Simulation summary

| Compound | Space group | System | Method | Remark | Result | experimental value |
|---|---|---|---|---|---|---|
| VMoCo$_{8}$ | P4/m, #83 | - | SevenNet-0 (machine-learned potential) | - | elastic tensor component C$_{44}$ 95.67 GPa; ν$_{VRH}$ 0.374; v$_{L}$ (polycrystal) 5.835 km/s; transverse wave speed c$_{T}$ in a polycrystalline solid 2.615 km/s; Debye temperature (elastic) 392.7 K | - |
| Pd2AgCu2In | P-6m2 | on the lattice of Ni2AgCu2In | AM05 | - | DOS within ~0.2 eV of E$_{F}$ 0.339 states/eV per atom | - |
| Ti$_{2}$NiAl$_{3}$ | Cmmm, #65 | on the lattice of Ti2PtAl3 | PBEsol | - | DOS within ~0.2 eV of E$_{F}$ 0.799 states/eV per atom | - |
| BaNiF6 | R-3m | - | r2SCAN-L | doubtful | electron effective mass m* 2.24 m_0 | - |
| YFeSi | Pnma, #62 | - | MS2 | - | DOS within ~0.4 eV of E$_{F}$ 0.967 states/eV per atom | - |
| Rb$_{2}$NiPbO$_{4}$ | P2/m, #10 | - | PBEsol | - | volume per atom 14.8 Å³/atom | - |
| La$_{2}$LuScGa$_{4}$ | P4/mmm, #123 | - | r2SCAN | - | cell length a 5.076 Å; lattice parameter c 7.171 Å; density 6.981 g cm⁻³; mean NN distance 3.035 Å | - |
| MgMnCu$_{4}$Al$_{2}$ | P4/mmm, #123 | on the lattice of MgMnCu4Zn2 | PBEsol | - | magnetic moment per atom 0.00 μB/atom | - |
| Gd$_{2}$Sn$_{2}$O$_{7}$ | C2/m, #12 | - | rigid-ion Morse (force field) | - | min. optical phonon freq. at Γ (imag. as negative) 69.73 1/cm | - |
| Co$_{4}$Al$_{3}$Ga | P4/mmm, #123 | at 10 GPa | HSEsol | - | DOS within ~0.2 eV of E$_{F}$ 0.203 states/eV per atom | - |
| L12 CoPt$_{3}$ | - | +0.75% uniaxial strain along [110] | r2SCAN | - | calculated E$_{gap}$ 0.00 eV | - |
| PtPdNi$_{2}$SiGe$_{3}$ | Pm, #6 | -1.6% uniaxial strain along [001] | rSCAN | - | DOS within ~0.2 eV of E$_{F}$ 0.299 states/eV per atom | - |
| Ca$_{3}$SeO$_{6}$ | R-3, #148 | - | MACE-MPA-0 (machine-learned potential) | - | elastic tensor component C$_{44}$ 47.64 GPa; ν$_{VRH}$ 0.297; v$_{L}$ (polycrystal) 6.936 km/s; transverse wave speed c$_{T}$ in a polycrystalline solid 3.724 km/s; Debye temperature (elastic) 530.6 K | - |
| In$_{3}$S$_{4}$ | P-43m, #215 | - | HSE06 | - | volume per atom 28.2 Å³/atom | In3S4 (Fd-3m): volume = 22.02 Å³/atom (diffraction) |
| Sr2ZrO2Te2 | I4/mmm | - | PBEsol | - | calculated minimum direct band gap 0.619 eV | - |
| Zr$_{4}$NiGaN$_{2}$ | P-6m2, #187 | on the lattice of Ti4NiGaN2 | r2SCAN | - | DOS within ~0.2 eV of E$_{F}$ 0.554 states/eV per atom | - |